First-principles data

Ir9NbTaTi (P4mm, #99) by MACE-MPA-0 (machine-learned potential) → cell volume per atom 15.0 Å³ per atom
Nb2VTaS8, 2D sheet, isotropic in-plane strain of +1.2% by DFT-PBE → mean NN distance 2.446 Å, thickness d from the bottommost to the topmost atom 3.059 Å, minimum first-shell coordination distance d_min of S 2.419 Å, longest S bond length in the first coordination shell 2.493 Å
Sn2S3Se, 2D sheet, uniaxially strained by +3% along a shortest lattice vector by DFT (LDA) → strain energy 7.360 meV/atom, uniaxial stress as force per unit width (positive for tension) 1.963 N/m
HfTiGe2O8 (Pm), +2.4% uniaxial strain along [010] by DFT-PBEsol (remark: doubtful) → average electron effective mass 5.09 mₑ
Al3Hg5 (C2, #5) by DFT (LDA) (remark: doubtful) → electronic DOS in a window of about ±0.2 eV centered on the Fermi energy 0.329 states/eV per atom
TiZrSi2 (Pmmm, #47), pressure: 4 GPa by DFT-PBEsol → longest Zr bond length in the first coordination shell 2.875 Å, volumetric strain -2.835 %
Sr2VReO6 (Fm-3m) by DFT-PBEsol → electronic DOS in a window of about ±0.2 eV centered on the Fermi energy 0.421 states/eV per atom, spin polarization near EF -2.71 %, isotropic shear modulus μ (Hill approximation) 99.09 GPa, aggregate Young's modulus Y (VRH) 254.5 GPa, C11 362.4 GPa, C12 113.3 GPa
CsPbCl3 (Pm-3m), on the lattice of CsHgCl3 by PBE+D3 → computed smallest direct gap 1.231 eV
aluminum antimonide (AlSb), 2D sheet, uniaxial strain of -1.5% in the sheet plane, transverse to the shortest primitive vector by DFT-PBEsol → mean NN distance 2.787 Å, thickness d from the bottommost to the topmost atom 5.921 Å, minimum first-shell coordination distance d_min of Al 2.761 Å, longest Al bond length in the first coordination shell 2.813 Å, lateral strain ε_lat (in-plane) 1.935 %
2H-tungsten diselenide, (0001) biaxial strain, ε = -2% by DFT-HSE06 (remark: doubtful: the step to a band edge, which was taken from another method's bands, may not hold here) → computed Eg 1.35 eV [measured: unstrained WSe2 (2H, P63/mmc): band gap 1.2 eV]
InAlN2 (R-3m) by DFT-PBEsol → cell volume per atom 10.4 Å³ per atom
PbBeSeS (Pmm2, #25) by DFT-PBEsol → ΔHf -0.44 eV/atom
Sn3Se2Te (P-3m1, #164), (0001) biaxial strain, ε = +0.75% by SevenNet-0 (machine-learned potential) → wavenumber of the lowest-lying optical phonon at the Brillouin zone centre (negative if imaginary) -42.66 cm⁻¹
VTiGe2 (Pmmm, #47) by DFT-PBEsol → electronic DOS in a window of about ±0.2 eV centered on the Fermi energy 0.715 states/eV per atom
chalcopyrite LiGaTe2 (I-42d) by DFT-PBEsol → hole eff. mass (directional harmonic avg.) 0.321 mₑ
lead(II) iodide (PbI2), 2D sheet by HSEsol → electron affinity χ 3.94 eV
Mn3S2Te (P3m1) by DFT-PBE (remark: not the ground state) → computed Eg 0.00 eV
Sb2FeGaO6 (R3), -4.5% biaxial strain in the (0001) plane by DFT-PBE → magnetization M 0.50 μB/atom
Cu5IrWTi3 (Amm2, #38) by PET-MAD-S 1.6 (machine-learned potential) → ΔHf -0.08 eV/atom
LN (LiNbO3) (P21/c, #14), -2.25% axial strain along [100] at fixed cross-section by DFT-PBEsol → computed Eg 3.40 eV [measured: unstrained LiNbO3 (trigonal, R3c): band gap 4.0 eV]
CdSeMoO6, sheet, +0.5% biaxial strain in its plane by HSE06@PBE → computed Eg 5.06 eV
ZrTi3Si4 (Pm) by DFT-PBE (remark: doubtful: it includes the strain energy of another functional's geometry) → ΔHf -0.79 eV/atom
Mo2NbCN2 (P3m1, #156) by DFT-PBE → electronic DOS in a window of about ±0.2 eV centered on the Fermi energy 0.332 states/eV per atom
SnSi5Ge6 (Cm, #8) by AM05 → computed Eg 0.30 eV
Nb2VCN2 (P-3m1, #164) by MACE-MPA-0 (machine-learned potential) → C44 177.0 GPa, Poisson's ratio from the Hill-averaged bulk and shear moduli 0.290, vL (polycrystal) 7.783 km/s, isotropic aggregate VS 4.231 km/s, Debye temperature derived from elastic moduli 645.4 K
cubic perovskite BZO by AM05 → computed smallest direct gap 3.341 eV [measured: smallest direct gap 4.86 eV (cubic perovskite, UV-visible transmittance)]
Mn6SnGeC2 (P4/mmm) by DFT-PBE → largest on-site spin moment 1.203 Bohr magnetons
NbHfPb2O6 (Fm-3m, #225) by MACE-MPA-0 (machine-learned potential) (remark: without LO-TO splitting) → top zone-centre optical mode 692 cm⁻¹
CrZrCSi (R3m, #160) by PET-OMat-S (machine-learned potential) → ΔHf -0.30 eV/atom
wurtzite SiGe (P63mc, #186) by DFT-PBE → Debye temperature derived from elastic moduli 448.5 K
magnesium chromite (MgCr2O4) (Fd-3m, #227), -2.4% uniaxial deformation along [111] by PET-OMat-S (machine-learned potential) (remark: not the ground state) → strain energy 4.802 meV/atom, uniaxial stress (+ tensile, − compressive) -5.740 GPa
cubic boron antimonide by TASK → hole eff. mass (directional harmonic avg.) 0.168 mₑ